YPt5Al2 (I4/mmm) | DFT-LDA | calculated energy gap: 0.00 eV
BeZnSe2 (Pmn21) | TASK | calculated energy gap: 3.77 eV
LiCu3TiTe4 (P-43m), +3% biaxial strain in the (111) plane | HSEsol+SOC | calculated energy gap: 1.65 eV [experiment: unstrained LiCu3TiTe4 (P-43m): band gap 1.34 eV (powder, diffuse reflectance)]
beta-CuCNS (P63mc) | WC | calculated energy gap: 2.26 eV [experiment: band gap 3.6 eV]
MoCuZn (P4mm) | HSE | calculated energy gap: 0.00 eV
Be2Si2P3As (C2) | HSE | calculated energy gap: 1.70 eV
MgTaCo2 (P4/mmm), biaxial ε∥ = +0.8%, (001) plane | HISS | calculated energy gap: 0.00 eV
Cu2SiS3 (Imm2), biaxial ε∥ = -0.75%, (010) plane | GGA-PBEsol | calculated energy gap: 0.20 eV [experiment: unstrained Cu2SiS3 (phase not stated): band gap 2.56 eV]
InSCl (P3m1) | r2SCAN0 | calculated energy gap: 4.15 eV
TaWSi2As2 (P4mm) | r²SCAN | calculated energy gap: 0.00 eV
TiN (P63/mmc) | HSE12 | calculated energy gap: 0.00 eV [experiment: TiN (rock-salt (B1), Fm-3m): band gap 0 eV (a metal, no gap)]
AlSiTe (R-3m), +1.5% shear strain between [1-100] and [0001] | HSE | calculated energy gap: 1.46 eV